Simulation summary

formula & space group & theory & remark & result & experiment \\
\hline
CeRu4Sb12 & Im-3 & DFT (LDA) & - & elastic stiffness c33 230 GPa; elastic stiffness c44 51.2 GPa; elastic stiffness c66 51.2 GPa & - \\
CdCl2-type nickel(II) chloride & - & BLYP & it relaxed far from the starting structure & computed smallest valence-to-conduction band separation at the same k-point 1.49 eV & band gap 4.7 eV (single crystal, 100 K, photoconductivity) \\